DFT results

- zinc-blende NNb: r²SCAN calculated E_gap 0.00 eV; vs measured: NNb (Fm-3m): band gap 0 eV (a metal, no gap)
- triclinic H6Na2O10SSe (space group No. 1): r2SCAN+D4 electron effective mass m* 0.80 m_e
- monoclinic ordered Sc0.8In0.2N (space group No. 12), neutral Sc monovacancy (V_Sc) (site 1 of 2), 30-atom supercell: GGA-PBE mean radial displacement of the defect's first coordination shell (positive outward) 0.157 Å, maximum change in position of a host atom 0.162 Å
- rhombohedral ordered SnSe0.5Te0.5 (space group No. 166), (11-20) face, 10.8 Å thick: r²SCAN calculated E_gap 0.00 eV